With DFT (PBEsol), we obtain for RbCu3TeSe in P3m1 (remark: doubtful) a mean clamped-ion dielectric constant of 6.511 and a zero-frequency electronic refractive index (directional average) of 2.552.
With r2SCAN meta-GGA, we obtain for Sc2RuPd in P4/mmm a volume of 17.0 Å3/atom.
With HSE06 hybrid DFT, we obtain for MoN2 in P63/mmc (uniaxial [11-20] strain of -1.2%) a calculated minimum direct energy gap of 1.652 eV.
Calculations on Cu3C in P6322 with DFT (PBEsol) yield an elastic modulus C33 of 160.4 GPa, an elastic modulus C44 of 14.95 GPa, a νH of 0.448, a polycrystalline P-wave velocity of 4.682 km/s, an isotropic aggregate VS of 1.442 km/s and a θD from the mean sound velocity of 222.0 K.
Calculations on AgMn2GaTe4 in I-42m with HSE06 hybrid DFT (remark: not the ground state) yield a heat of formation of -0.56 eV/atom.
With r2SCAN meta-GGA, we obtain for Hg3SSe2 in P3m1 (at 2 GPa) a volume strain εV of -3.461 %.
With DFT-LDA, we obtain for 1T-Sc2CCl2 (remark: without LO-TO splitting) a highest phonon wavenumber at q = 0 (without LO–TO splitting) of 610 cm⁻¹.
With GW (G0W0@HSE06), we obtain for GaAlNAs in Cc (on the lattice of GaAlNP) a calculated minimum direct energy gap of 2.317 eV.
Calculations on Pt2B in P63/mmc (+3.38% shear, axes [0001] and [11-20]) with PET-OMat-S (machine-learned potential) yield a strain energy Es of 0.662 meV atom⁻¹ and a shear stress component of 0.452 GPa.
Calculations on Zn2SnSe4 in I-4 with r2SCAN+D3(BJ)-ATM (remark: doubtful: it includes the strain energy of another functional's geometry) yield a heat of formation of -0.64 eV/atom.
With SCAN, we obtain for GeTe3 in P4/mmm a volume of 29.3 Å3/atom.
With DFT-LDA, we obtain for BaRuP in P4/nmm (remark: doubtful: it includes the strain energy of another functional's geometry) a heat of formation of -0.88 eV/atom.
With r2SCANh, we obtain for Li2CdPbO4 in I-42m a calculated electronic band gap of 1.99 eV.
Calculations on CdMgS2 in Pmn21 (uniaxial [001] strain of +1.2%) with r2SCAN-L yield a volume of 23.9 Å3/atom.
Calculations on W2Nb2SSe7 in P3m1 with LAK (remark: doubtful: it includes the strain energy of another functional's geometry) yield a heat of formation of -0.72 eV/atom.
With DFT (PBEsol), we obtain for AlN in P42/mnm (under 3 GPa) a volume of 10.7 Å3/atom. In experiments on AlN (P63mc) at ambient pressure, the volume is 10.43 Å³/atom (diffraction).
Calculations on CuSn2Sb in R3m (in the AuSn2Sb lattice) with r2SCAN+SOC yield a density of states N(E) averaged over approximately EF ± 0.2 eV of 0.523 states/eV per atom and a mean Fermi velocity ⟨vF⟩ of 6.748 10⁵ m/s.
Calculations on CaZnOS in P63mc (+1.5% [11-20] uniaxial strain, lateral dimensions fixed) with DFT (PBEsol) (remark: without LO-TO splitting) yield a highest phonon wavenumber at q = 0 (without LO–TO splitting) of 597 cm⁻¹.
With AM05, we obtain for LaAuZnGa2 in I-4m2 (remark: without LO-TO splitting) a highest phonon wavenumber at q = 0 (without LO–TO splitting) of 240 cm⁻¹.
With DFT (PBEsol), we obtain for Cs2AgTaSe4 in Fddd (+2% uniaxial strain along [010]) a minimum optical phonon frequency ω_min at the Γ point (imaginary modes negative) of 14.35 cm⁻¹, a mean clamped-ion dielectric constant of 4.531 and a zero-frequency electronic refractive index (directional average) of 2.129.
Calculations on RbZnSb in F-43m with PET-OMat-S (machine-learned potential) (remark: without LO-TO splitting) yield a highest phonon wavenumber at q = 0 (without LO–TO splitting) of 121 cm⁻¹.
Calculations on Cs2MgPbS4 in I-42m with MS-B86bl yield a heat of formation of -0.87 eV/atom.
Calculations on BeMg3Se2Te2 in Pmm2 with vdW-DF3-opt2 yield a volume of 27.1 Å3/atom.
Calculations on Ga2Al3N5 in Imm2 with M06-SX yield a calculated electronic band gap of 4.76 eV. When Ga2Al3N5 (alloy, P63mc) is measured, the band gap is 5.0 eV (film, 10 K, band-edge photoluminescence peak).